First-principles data

Sn4Cu3Au [P2/m] | DFT-r2SCAN | electronic DOS in a window of about ±0.2 eV centered on the Fermi energy 0.302 states/eV per atom
NiAs-type MgTe | DFT-PBE | mass density 4.732 g/cm3 | nearest-neighbor distance averaged over all atoms 2.987 angstrom | length of lattice vector a 4.232 angstrom | c 6.875 angstrom | shortest Mg nearest-neighbor distance 2.987 angstrom [experiment: MgTe (phase not stated): density 3.86 g/cm³]
Mg3S2Se [R3] | PBE+D3 | harmonic mean of the directional hole effective masses 0.649 m0
ordered MoS0.25Se1.75 [P3m1], (0001)-plane biaxial strain: -1.6% | optB88-vdW | harmonic mean of the directional hole effective masses 1.320 m0
ZnCr4SiC2 [P-6m2], (0001)-plane biaxial strain: +1.6% | DFT-PBEsol | electronic DOS in a window of about ±0.2 eV centered on the Fermi energy 0.715 states/eV per atom | ΔE vs. the undeformed cell 5.175 meV/atom | average in-plane stress (σxx + σyy)/2 (tensile > 0) 5.391 GPa
ordered Sn0.25Si0.25Ge0.5 [Fmm2], (001)-plane biaxial strain: +2% | LAK | electronic DOS in a window of about ±0.2 eV centered on the Fermi energy 0.017 states/eV per atom
Cs2SnGeI6 [P4/m], -2% uniaxial strain along [001] | DFT-PBE | atomic volume 45.7 Å3/atom
NbP [P63/mmc], starting from the NiAs-type structure | revPBE (remark: doubtful) | average electron speed at the Fermi level 2.943 10⁵ m/s
Zn3SSeTe [Imm2] | optB88-vdW (remark: doubtful: it includes the strain energy of another functional's geometry) | formation enthalpy -0.64 eV per atom
MoSnS4 [P-6m2], (0001)-plane biaxial strain: +1.5% | PBE+D3(BJ) | ΔE vs. the undeformed cell 6.023 meV/atom | average in-plane stress (σxx + σyy)/2 (tensile > 0) 3.279 GPa
D019 SnTi3 | TPSS | calculated Eg 0.00 eV
MgSiN2 [R3m], -1.5% biaxial strain in the (0001) plane | SevenNet-0 (machine-learned potential) | ΔE vs. the undeformed cell 5.387 meV/atom | average in-plane stress (σxx + σyy)/2 (tensile > 0) -5.227 GPa
SnGe2SiO8 [C2/m], +1% strain along [001], no Poisson relaxation | HSE06@PBE | calculated minimum direct band gap 3.611 eV
LiAgCl2 [Pmn21] | DFT-PBEsol | speed of sound (shear waves, polycrystal) 1.180 km s⁻¹ | ΘD (elastic) 140.9 K
Zr3Ag [Pm-3m], -1% biaxial strain in the (001) plane | DFT-PBEsol (remark: without LO-TO splitting) | maximum zone-center phonon frequency (no LO-TO splitting) 201 1/cm
ordered Sn0.5Ge0.5Te [Cm], (100)-plane biaxial strain: -1% | DFT-r2SCAN (remark: doubtful: the gap is so narrow that the bands may be crossed or inverted) | calculated Eg 0.08 eV
CdZnSnO4 [Imma] | HSE06@PBE | calculated Eg 2.06 eV
NbV2 [P-3m1] | PET-OMat-S (machine-learned potential) | atomic volume 15.6 Å3/atom
Cu2InGaO4 [P-6m2] | DFT-PBEsol (remark: doubtful: it includes the strain energy of another functional's geometry) | formation enthalpy -1.24 eV per atom
MoHfCN [R3m], lattice fixed to that of TiMoCN | DFT-PBEsol | electronic DOS in a window of about ±0.2 eV centered on the Fermi energy 0.335 states/eV per atom | average electron speed at the Fermi level 5.935 10⁵ m/s
SiGe [R3m] | MACE-MPA-0 (machine-learned potential) (remark: without LO-TO splitting) | maximum zone-center phonon frequency (no LO-TO splitting) 403 1/cm [experiment: Si0.5Ge0.5 (diamond-type random alloy, Fd-3m): highest zone-centre phonon 490 cm⁻¹ (film, 300 K, Raman scattering)]
SnSrTa2O6 [P4/mmm] | MACE-MPA-0 (machine-learned potential) (remark: doubtful: the cell is unstable against strain in DFT) | C44 38.04 GPa | Poisson's ratio (Hill) 0.343 | polycrystalline P-wave velocity 5.828 km s⁻¹ | speed of sound (shear waves, polycrystal) 2.852 km s⁻¹ | ΘD (elastic) 401.5 K
ordered GaP0.75As0.25 [P3m1] | DFT-PBE | atomic volume 21.6 Å3/atom
Co3ScC [Pm-3m] | DFT-PBE | atomic volume 11.0 Å3/atom
VN [P63/mmc] | DFT-PBE | electronic DOS in a window of about ±0.2 eV centered on the Fermi energy 0.496 states/eV per atom | average electron speed at the Fermi level 2.595 10⁵ m/s
galena (PbS) | rev-vdW-DF2 | electron effective mass m* 0.15 m0 [experiment: electron mass 0.16 m_e (300 K, n-type, 1-17e17 cm-3, apparent Faraday mass assuming spherical energy surfaces, Faraday rotation)]
CoFe4O5 [I4/mmm] | MACE-MPA-0 (machine-learned potential) | frequency of the lowest Γ-point optical mode (negative values denote imaginary frequencies) 95.89 1/cm
Pb3C2Ge [P21] | DFT-PBE | first-shell ⟨d⟩ at the Pb site 2.361 angstrom
TiSe2, two-dimensional crystal, lattice fixed to that of SnSe2 | DFT-PBEsol | nearest-neighbor distance averaged over all atoms 2.604 angstrom | thickness t measured between outermost atomic centres 2.798 angstrom | average nearest-neighbor distance at the 6-coordinate Ti site 2.604 angstrom
PbSnGeSi3N8 [Pm] | DFT-PBE | smallest first-neighbour distance of lead 2.078 angstrom | longest Pb–neighbour distance in the first coordination sphere 2.217 angstrom
SnGa4SiO10 [Amm2] | DFT-PBEsol | electron effective mass m* 0.29 m0
SnTiBa2O6 [Amm2], -1% axial strain in the [001] direction | DFT-r2SCAN | ΔE vs. the undeformed cell 1.055 meV/atom | uniaxial stress (tension positive) -2.189 GPa